DFT results

Task: estimate the GGA-PBEsol result for MoCu$_2$Al [F$\bar{4}$3m].
Answer: formation energy from the elements 0.2 eV/atom

Task: estimate the WC result for K3AuO [Pm-3m] (-1.5% biaxial strain in the (001) plane) (remark: doubtful).
Answer: average electron effective mass 0.34 mₑ

Task: estimate the HSEsol result for BeHgS2 [P-4m2].
Answer: computed lowest direct band-gap energy E$_{dir}$ 2.101 eV

Q: What does GGA-PBEsol give for 3R-CaSi2 [R-3m] (-1.2% uniaxial strain along [1-100])?
A: The intrinsic resistivity at 300 K is 33 μΩ-cm.
Experiment gives unstrained CaSi2 (3-layer polytype, R-3m) a resistivity of 33.2 μΩ cm (polycrystal, 273 K).

Task: estimate the r²SCAN result for NbC$_2$ [P6/mmm] (on the lattice of NbB2).
Answer: mean NN distance 2.008 Å and ⟨d⟩ from the C site to its 3 NNs 1.791 Å

Q: What does MS2 give for IrAl$_3$ [P6$_3$/mmc]?
A: The DOS within ~0.2 eV of E$_F$ is 0.238 states/eV per atom.

Q: What does PBEsol on HSE06 bands+SOC give for KBiS$_2$ [R$\bar{3}$m]?
A: The electron mobility (directional average, 300 K) is 67.85 cm²/Vs, the μ$_e$ in the basal plane at 300 K is 91.49 cm²/Vs and the 300 K electron mobility along the crystallographic c-axis is 20.56 cm²/Vs.

Task: estimate the r²SCAN result for RuIrGeSi [P4mm].
Answer: atomic volume 13 Å³ per atom